First-principles data

IrRh (P4/mmm, #123)
functional: optB86b-vdW
volume: 14 Å³ per atom

CaVZnF6 (P312, #149), +2.4% biaxial strain in the (0001) plane
functional: r²SCAN
net magnetic moment: 0.3 μB per atom

tetragonal Fe2B (I4/mcm, #140)
functional: r2SCAN+SOC
density of states within about 0.2 eV of the Fermi level: 0.469 states/eV per atom
largest spin moment on one atom: 2.441 μB
largest orbital moment on one atom, in size: 0.057 μB
lab value: ordered moment 1.9 μB (tetragonal CuAl2-type, for Fe)

V2AuC (R-3m, #166)
functional: PET-OMat-S (machine-learned potential)
shear modulus (Hill average): 83.37 GPa
Young's modulus (Hill average): 215.8 GPa
elastic constant C11: 298.0 GPa
elastic constant C12: 95.06 GPa
elastic constant C13: 122.5 GPa
elastic constant C33: 295.8 GPa

SrMg2As2 (P-3m1, #164)
functional: SOGGA
volume: 24 Å³ per atom

NaFeTiS4 (Cm, #8), at 2.5 GPa
functional: HISS
largest spin moment on one atom: 1.220 μB

BaAu3Ga2 (P6/mmm, #191)
functional: BEEF-vdW
density of states within about 0.2 eV of the Fermi level: 0.461 states/eV per atom

LaYPd2 (Fm-3m, #225)
functional: GGA-PBEsol
bulk modulus: 87 GPa

AuZn5 (P-62m, #189)
functional: GGA-PBEsol
bulk modulus: 114 GPa

Ta2Ti2GeSi (P4mm, #99), +0.75% shear strain between [110] and [001]
functional: GGA-PBEsol
lowest optical phonon at the zone centre (negative if imaginary): 83.08 cm⁻¹

elpasolite Cs2LiYCl6 (Fm-3m, #225)
functional: HSE
lattice constant a: 10.55 Å
density: 3.251 g/cm³
mean distance to the nearest neighbour: 2.853 Å
lab value: a = 10.486 Å (diffraction), density 3.31 g/cm³

NaTlS2 (P-6m2, #187)
functional: DFT-LDA
remark: doubtful: the gap is so narrow that the bands may be crossed or inverted
calculated smallest direct gap: 0.082 eV